compound	symmetry	case	method	remark	result	observed
GeSe (germanium monoselenide)	Pmma	-	LDA	-	N(E) within ~0.2 eV of EF 0.120 states/eV per atom	-
CoPtPd2Si5	P3m1	uniaxial strain ε = +1.5% along [0001]	HSE06	-	N(E) within ~0.2 eV of EF 0.262 states/eV per atom; E_strained − E_unstrained 0.442 meV per atom; σ_uniaxial (tensile > 0) 1.392 GPa	-
ReSTe	P63mc	-	optB88-vdW	-	N(E) within ~0.2 eV of EF 0.877 states/eV per atom; modulus of rigidity (Hill average) 22.33 GPa; aggregate Young's modulus Y (VRH) 57.96 GPa; elastic stiffness coefficient c11 107.1 GPa; elastic stiffness coefficient c12 33.25 GPa; elastic stiffness coefficient c13 28.05 GPa	-
SnPtS3Te	P3m1	-1.6% uniaxial strain along [11-20]	rev-vdW-DF2	-	N(E) within ~0.2 eV of EF 0.411 states/eV per atom; E_strained − E_unstrained 1.440 meV per atom; σ_uniaxial (tensile > 0) -1.225 GPa	-
Ru4Pd4Ni	I4/mmm	-	PBEsol	-	N(E) within ~0.2 eV of EF 1.425 states/eV per atom	-
SrAuAs	P-6m2	-	LAK	-	N(E) within ~0.2 eV of EF 0.035 states/eV per atom	-
SrPdAuAsSb	P4/nmm	-	r2SCAN+SOC	-	N(E) within ~0.2 eV of EF 0.336 states/eV per atom	-
Nb4VC4	I4/m	-	PBEsol	-	N(E) within ~0.2 eV of EF 0.424 states/eV per atom	-
full-Heusler MnCo2Si	-	-	PBEsol	-	N(E) within ~0.2 eV of EF 0.302 states/eV per atom; mean magnitude of the group velocity on the Fermi surface 5.132 10⁵ m/s; spin polarization near EF 97.57 %; largest on-site spin moment 2.932 μ_B	ordered moment 3.57 μB (Heusler, for Mn)
NiIrCu6	P4/mmm	-	LDA	-	N(E) within ~0.2 eV of EF 0.728 states/eV per atom	-
Zr2Sn	P4/nmm	-	TM	-	N(E) within ~0.2 eV of EF 0.755 states/eV per atom	-
V4RhPt	F-43m	+3.6% biaxial strain in the (001) plane	r2SCAN	-	N(E) within ~0.2 eV of EF 0.824 states/eV per atom; half-trace of the in-plane stress tensor (compression negative) 8.627 GPa	-
TiPt2S2Se4	P3m1	lattice parameters set to ZrPt2S2Se4 values	r2SCAN+rVV10	-	N(E) within ~0.2 eV of EF 0.254 states/eV per atom	-
Ti2WSn	Cmcm	+2.25% shear strain between [010] and [001]	PBEsol	-	N(E) within ~0.2 eV of EF 0.410 states/eV per atom; E_strained − E_unstrained 1.617 meV per atom; shear stress 1.327 GPa	-
Mn6CN2	P-31m	at 5 GPa	LDA	doubtful: it relaxed to a cell whose proportions differ from the given one's by over 8%	N(E) within ~0.2 eV of EF 1.078 states/eV per atom; largest on-site spin moment 0.000 μ_B	-
Ti2V3Cu	R-3m	-	LDA	-	N(E) within ~0.2 eV of EF 1.108 states/eV per atom	-
Ca3Au2AgTl3	P-62m	+3% biaxial strain in the (0001) plane	TPSS	doubtful	N(E) within ~0.2 eV of EF 0.566 states/eV per atom	-
Zr2TiCN2	P3m1	+2.4% shear strain between [0001] and [1-100]	r2SCAN	-	N(E) within ~0.2 eV of EF 0.314 states/eV per atom; E_strained − E_unstrained 3.867 meV per atom; shear stress 4.403 GPa	-
hcp scandium	P63/mmc	-	PBEsol	-	N(E) within ~0.2 eV of EF 1.942 states/eV per atom; mean magnitude of the group velocity on the Fermi surface 2.345 10⁵ m/s; modulus of rigidity (Hill average) 34.51 GPa; aggregate Young's modulus Y (VRH) 86.20 GPa; Poisson's ratio from the Hill-averaged bulk and shear moduli 0.249; speed of sound (longitudinal, polycrystalline) 5.719 km/s	shear modulus 29.1 GPa (hexagonal), Young's modulus 74.4 GPa (CRC handbook value), Poisson's ratio 0.28 (α), longitudinal speed of sound 5.57 km/s
Rh (metallic rhodium)	-	under biaxial strain of -1% in the (110) plane	AM05	-	N(E) within ~0.2 eV of EF 1.249 states/eV per atom; mean magnitude of the group velocity on the Fermi surface 6.319 10⁵ m/s; E_strained − E_unstrained 5.784 meV per atom; half-trace of the in-plane stress tensor (compression negative) -6.629 GPa	-
ZrW2HfC4	C2/m	lattice parameters set to ZrW2TiC4 values	PBEsol	-	N(E) within ~0.2 eV of EF 0.274 states/eV per atom	-
cubic Laves phase LaFe2	-	-	HSE06	-	N(E) within ~0.2 eV of EF 0.417 states/eV per atom; spin polarization near EF -35.80 %; largest on-site spin moment 3.186 μ_B	-
MnFe5Pt2	I4/mmm	-	LAK	-	N(E) within ~0.2 eV of EF 0.678 states/eV per atom; spin polarization near EF -59.29 %; largest on-site spin moment 3.690 μ_B	-
V2In2C	P63/mmc	-	r2SCAN	-	N(E) within ~0.2 eV of EF 0.575 states/eV per atom	-